Calculated properties

formula	space group	system	method	remark	result	expt.
RhPdBaGe2	I-4m2, #119	neutral germanium on the rhodium site (Ge_{Rh}), 25 atoms/cell	DFT-PBEsol	-	D(E) averaged from about 0.4 eV below to about 0.4 eV above E_F 0.527 states/eV per atom	-
ZnNiY2	Fm-3m, #225	-	HSEsol	-	D(E) averaged from about 0.4 eV below to about 0.4 eV above E_F 0.506 states/eV per atom; Voigt–Reuss–Hill shear modulus 34.74 GPa; Hill-averaged Young's modulus 90.89 GPa; elastic stiffness coefficient c11 130.5 GPa; elastic stiffness coefficient c12 53.23 GPa; elastic stiffness coefficient c44 32.37 GPa	-
SrCaSi4	I-4m2	-	DFT-HSE06	-	D(E) averaged from about 0.4 eV below to about 0.4 eV above E_F 0.239 states/eV per atom	-
Ni3Pt4Co	C2/m, #12	neutral vacancy on the nickel sublattice (V_{Ni}) (next to 2 Co, 4 Ni and 6 Pt), 24 atoms/cell	DFT-r2SCAN	-	D(E) averaged from about 0.4 eV below to about 0.4 eV above E_F 0.761 states/eV per atom; near-E_F spin polarization -53.58 %; total spin moment per cell 16.47 μB; largest single-site spin moment (m_max) 2.223 μB	-
IrCuZn6	Pmm2	Hg substituting for Zn (site 1 of 4), 1 in 24	r²SCAN+SOC	-	D(E) averaged from about 0.4 eV below to about 0.4 eV above E_F 0.287 states/eV per atom	-
Ni6CoMn	C2/m, #12	-	DFT-HSE06	-	D(E) averaged from about 0.4 eV below to about 0.4 eV above E_F 0.278 states/eV per atom; near-E_F spin polarization -22.12 %; largest single-site spin moment (m_max) 3.905 μB	-
Pd3Au13	Amm2	neutral Pd vacancy (next to 11 Au and 1 Pd), 32-atom cell	DFT-HSE06	-	D(E) averaged from about 0.4 eV below to about 0.4 eV above E_F 0.231 states/eV per atom	-
Al5Si	P31m, #157	substitutional germanium on the silicon site (Ge_{Si}), substitution level 1/12	BEEF-vdW	-	D(E) averaged from about 0.4 eV below to about 0.4 eV above E_F 0.431 states/eV per atom	-
Rh2CaBa3O9	P-3m1, #164	substitutional fluorine on the oxygen site (F_{O}) (next to 1 Rh), substitution level 1/18	r²SCAN+rVV10	-	D(E) averaged from about 0.4 eV below to about 0.4 eV above E_F 0.329 states/eV per atom; near-E_F spin polarization -85.62 %; total spin moment per cell 7 μB; largest single-site spin moment (m_max) 0.949 μB	-
GaAl2Zn3Ir6	Cmmm, #65	-	DFT-r2SCAN	-	D(E) averaged from about 0.4 eV below to about 0.4 eV above E_F 0.250 states/eV per atom; Voigt–Reuss–Hill shear modulus 117.9 GPa; Hill-averaged Young's modulus 304.2 GPa; ΔE_mix vs. P4/mmm Ir2ZnAl and P4/mmm Ir2ZnGa 0.536 meV per atom; Poisson's ratio (Hill) 0.290; longitudinal acoustic velocity (polycrystalline average) 5.139 km/s	-
SnLa8Sb3Te4	R-3m, #166	neutral vacancy on the tellurium sublattice (V_{Te}) (site 1 of 2), 32 atoms/cell	MS1	-	D(E) averaged from about 0.4 eV below to about 0.4 eV above E_F 0.478 states/eV per atom	-
Cu2Ge	P4/nmm, #129	neutral vacancy on the copper sublattice (V_{Cu}) (12-fold site), 24 atoms/cell	DFT-r2SCAN	-	D(E) averaged from about 0.4 eV below to about 0.4 eV above E_F 0.329 states/eV per atom	-
RuZr5	P4/mmm, #123	neutral vacancy on the ruthenium sublattice (V_{Ru}), 24 atoms/cell	HSEsol	doubtful: the average over energy may be far from the value at the Fermi level itself, and can even change the other way	D(E) averaged from about 0.4 eV below to about 0.4 eV above E_F 0.912 states/eV per atom	-
Ti2NbSiC4	P3m1, #156	substitutional boron on the carbon site (B_{C}) (next to 3 Si and 1 Ti), substitution level 1/16	DFT-PBEsol	-	D(E) averaged from about 0.4 eV below to about 0.4 eV above E_F 0.320 states/eV per atom	-
L21 AlCo2Nb	-	-	LAK	-	D(E) averaged from about 0.4 eV below to about 0.4 eV above E_F 0.352 states/eV per atom; near-E_F spin polarization 28.46 %; largest single-site spin moment (m_max) 1.376 μB	ordered moment = 0.67 μB (for Co)
Cr2Ru	Fd-3m	neutral He interstitial, 24-atom cell	r²SCAN-L	-	D(E) averaged from about 0.4 eV below to about 0.4 eV above E_F 0.815 states/eV per atom	-